DFT results

Within r2SCAN, ordered AlAs0.5Sb0.5 (space group P4/mmm) (at 1 GPa) (remark: doubtful) is found to have a mean Fermi velocity of 6.125 10⁵ m/s. An ultrathin sheet of GeBi2Te4 was studied in PBE (remark: doubtful: it includes the strain energy of another functional's geometry), where its formation energy equals -0.2 eV/atom. Sr2TiNbO6 (space group P4/mmm) was studied in r2SCAN, where its density equals 5.424 g/cm³, its mean distance to the nearest neighbour equals 2.135 Å, its lattice constant a equals 3.982 Å, its lattice constant c equals 7.956 Å and its mean distance from the Ti site to its 6 nearest neighbours equals 1.986 Å. KY2AgO4 (space group C2/m) ((010) biaxial strain, ε∥ = -2.4%, ε⊥ = 0) was studied in PBEsol, where its energy relative to the unstrained cell equals 13.44 meV/atom and its mean in-plane stress, positive in tension equals -6.110 GPa. Within PBE, Pd (space group Fm-3m) (+0.5% strain applied along the [111] axis) is found to have a volume of 15 Å³/atom. Experimentally, unstrained Pd (Fm-3m) has a volume of 14.71 Å³/atom (diffraction). C15 TiCo2 was studied in EAM (force field), where its volume equals 13 Å³/atom. In experiments on TiCo2 (Fd-3m), the volume is 12.55 Å³/atom (diffraction). Within PBE, Ca2RuNbO6 (space group P4/mmm) (at 1.5 GPa) is found to have a volume of 12 Å³/atom. AuNiPdGe (space group P3m1) (on the lattice of AuNiPdSn) was studied in LAK (remark: doubtful), where its density of states within about 0.2 eV of the Fermi level equals 0.422 states/eV per atom and its mean Fermi velocity equals 4.913 10⁵ m/s. YAlO3 (space group C2/m) was studied in PBEsol (remark: doubtful: it includes the strain energy of another functional's geometry), where its formation energy equals -3.2 eV/atom. When YAlO3 (perovskite, Pnma) is measured, the formation enthalpy is -1813.4 kJ/mol (298 K). TlNaCl2 (space group R-3m) (on the lattice of KNaCl2) was studied in PBE (remark: without LO-TO splitting), where its highest zone-center phonon equals 170 cm-1. Within PBEsol, Pb2TiSnO6 (space group P4/mmm) (at 10 GPa) is found to have a volume of 12 Å³/atom. Within GFN1-xTB (tight binding), 2H-WSe2 (space group P63/mmc) is found to have an elastic constant C33 of 77.24 GPa, an elastic constant C44 of 17.51 GPa and a Poisson's ratio (Hill average) of 0.207. Measurements on WSe2 (2H, P63/mmc) find a C33 of 52.1 GPa (few layers, 300 K, Raman spectroscopy with linear chain analysis) and a C44 of 18.6 GPa (few layers, 300 K, Raman spectroscopy with linear chain analysis). Within HSE06, an ultrathin sheet of Sn3MgO4 (under an in-plane biaxial strain of +1.5%) is found to have a calculated band gap of 3.4 eV. Mg2SnSiN4 (space group C2) (at 8 GPa) was studied in PBE, where its calculated smallest direct gap equals 2.440 eV. MnFe2Pt3Ni6 (space group Pmm2) (+4.5% shear strain between [001] and [100]) was studied in PBEsol, where its magnetic moment equals 1.2 μB/atom. Within GFN1-xTB (tight binding), ordered In0.25Ga0.75N (space group P3m1) (-2% strain applied along the [0001] axis) is found to have an energy relative to the unstrained cell of 2.896 meV/atom and a uniaxial stress, positive in tension of -3.308 GPa.